Al2NP (Pmc21), P = 8 GPa by r²SCAN+D3(BJ) -> mean atomic volume 13.8 A^3/atom
Ge3OsY (I4mm) by PET-OMat-S (machine-learned potential) -> mean atomic volume 19.7 A^3/atom
AuCuY2 (Fm-3m) by GGA-PBEsol -> mean atomic volume 21.3 A^3/atom
Sr3Ca3CoCu2Al3 (Cm) by GGA-PBEsol -> mean atomic volume 29.7 A^3/atom
inverse perovskite OSnSr3, +0.8% [001] uniaxial strain by GGA-PBEsol -> mean atomic volume 26.5 A^3/atom
titanite-type CaGe2O5 (C2/c), ε_biax = +2% in the (001) plane by rigid-ion Morse (force field) -> mean atomic volume 12.1 A^3/atom; vs experiment: unstrained CaGe2O5 (P1): volume 11.28 Å³/atom (diffraction)
InO3Sc (R3c) by GGA-PBEsol -> mean atomic volume 12.1 A^3/atom
CsFrI6KLa (F-43m) by HSE -> mean atomic volume 55.4 A^3/atom
Pb6S5 (C2/m), ε_biax = +2% in the (001) plane by PET-OMAD-S (machine-learned potential) -> mean atomic volume 27.1 A^3/atom
AgAu2LaZn2 (P-3m1) by r²SCAN -> mean atomic volume 20.1 A^3/atom
Al3As3GaSb (P3m1), ε_biax = +1.2% in the (0001) plane by B1WC -> mean atomic volume 24.4 A^3/atom
I5In4K (I4/m) by r²SCAN -> mean atomic volume 43.0 A^3/atom
BiCuPb (F-43m), P = 3 GPa by LDA -> mean atomic volume 23.2 A^3/atom
ilmenite-type GeO3Zn, ε_biax = -1.2% in the (0001) plane by rigid-ion Morse (force field) -> mean atomic volume 9.6 A^3/atom
LaSbSc (I4/mmm) by GGA-PBEsol -> mean atomic volume 27.7 A^3/atom
LaW2Al4 (I4/mmm) by WC -> mean atomic volume 17.8 A^3/atom